Calculated properties

Within PBEsol+SOC, titanium(III) oxyfluoride (P41212) is found to have a net magnetic moment of 0.33 μB/atom. Within r²SCAN+SOC, KReBr6 (R-3) is found to have a net magnetic moment of 0.24 μB/atom. Co3PtCu (R3m) (at a pressure of 2.5 GPa) was studied in r2SCAN meta-GGA, where its net magnetic moment equals 1.14 μB/atom. C15 TaCo2 was studied in r2SCAN meta-GGA, where its net magnetic moment equals 1.04 μB/atom. V2Mn3Al (P4/mmm) was studied in vdW-DF-C09 (remark: doubtful), where its net magnetic moment equals 0.39 μB/atom. FeNiAg2 (P4mm) (at the lattice parameters of FeNiCu2) was studied in PBEsol+SOC, where its net magnetic moment equals 0.70 μB/atom. Within GGA-PBEsol, Mg6MnAs2 (P-62m) (+1.5% [0001] uniaxial strain, lateral dimensions fixed) is found to have a net magnetic moment of 0.40 μB/atom. V2Ti2O7 (Fd-3m) (on the lattice of Al2Ti2O7) was studied in HSE12s, where its net magnetic moment equals 0.36 μB/atom. Within HSE06+D3(BJ), HfV2SnS8 (P2/m) (at the lattice parameters of TiV2SnS8) is found to have a net magnetic moment of 0.17 μB/atom. PtCo2 (Fd-3m) was studied in BEEF-vdW, where its net magnetic moment equals 1.32 μB/atom. MnFeS2 (P-4m2) (-1.5% biaxial strain in the (001) plane, other dimensions held) was studied in rev-vdW-DF2 (remark: not the ground state; doubtful: a reported test of magnetic order or of stability may not show what is said of it), where its net magnetic moment equals 0.32 μB/atom. Within DFT-LDA, chromium nitride (I4/mmm) (uniaxial strain ε = -1% along [100]) is found to have a net magnetic moment of 0.00 μB/atom. CsK2MnSe4 (I-42m) (spins up-up-down) was studied in HSE06 hybrid DFT, where its net magnetic moment equals 0.08 μB/atom. Mn2TiS4 (Cm) was studied in SOGGA, where its net magnetic moment equals 1.25 μB/atom. Ba2SrRuS6 (I4/m) was studied in GGA-PBEsol, where its net magnetic moment equals 0.06 μB/atom. Fe2TlTe3 (Cmcm) (two-up, two-down spin sequence) was studied in LDA (VWN), where its net magnetic moment equals 0.00 μB/atom. Mg4MnCd3S4Te4 (Cm) was studied in r2SCAN meta-GGA, where its net magnetic moment equals 0.31 μB/atom. Within r2SCAN meta-GGA, Mn3Ge (P63/mmc) (at 8 GPa) (remark: doubtful: the run may have ended in a false, metastable or unconverged electronic or spin state) is found to have a net magnetic moment of 1.36 μB/atom. Experimentally, Mn3Ge (D0_22, I4/mmm) at ambient pressure has a saturation moment per atom of 0.23 μB (298 K, composition Mn3.4Ge). Fe3Mn2PdNi6 (Pmm2) was studied in TM, where its net magnetic moment equals 1.30 μB/atom. Within r2SCAN meta-GGA, Y8Fe (P-62m) is found to have a net magnetic moment of 0.16 μB/atom. Within HSE06 hybrid DFT, Co3Si (Pm-3m) (AFM, alternating (111) planes) is found to have a net magnetic moment of 0.00 μB/atom. Within GGA-PBEsol, Cr4PtPd2Ni3 (P4mm) (remark: not the ground state; doubtful) is found to have a net magnetic moment of 0.11 μB/atom. LaCeCu2Si2 (P-6m2) was studied in PBEsol+SOC, where its net magnetic moment equals 0.12 μB/atom. Within HSE06 hybrid DFT, Co2Ni3Pt5Cu6 (P1) (P1 configuration, 41% heteroatomic pairs) is found to have a net magnetic moment of 0.51 μB/atom. Within HSE06 hybrid DFT, Pb4MnSe2Te3 (I4mm) (+2.4% biaxial strain in the (001) plane) (remark: not the ground state) is found to have a net magnetic moment of 0.50 μB/atom. FeCo2Pd (P4/mmm) (on the lattice of FeCo2Ni) was studied in WC, where its net magnetic moment equals 1.46 μB/atom. LaMnGe (P4/nmm) (+2% [001] uniaxial strain, lateral dimensions fixed) was studied in r2SCAN meta-GGA (remark: doubtful: it relaxed to a cell whose proportions differ from the given one's by over 8%), where its net magnetic moment equals 1.29 μB/atom. MoMnNi6 (P-6m2) was studied in r2SCAN meta-GGA, where its net magnetic moment equals 0.64 μB/atom. Co4PdCu (P-6) (at the lattice parameters of Co4NiCu) was studied in DFT-LDA, where its net magnetic moment equals 1.09 μB/atom. L10 FeNi was studied in r²SCAN-L, where its net magnetic moment equals 1.66 μB/atom. In the lab, FeNi (alloy, Fm-3m) shows a saturation moment per atom of 1.64 μB (magnetic induction). Within HSE06 hybrid DFT, L21 FeCo2Ga is found to have a net magnetic moment of 1.46 μB/atom. Experiment gives it a saturation moment per atom of 1.292 μB. PrPtPdIn (P63mc) was studied in DFT-LDA, where its net magnetic moment equals 0.52 μB/atom.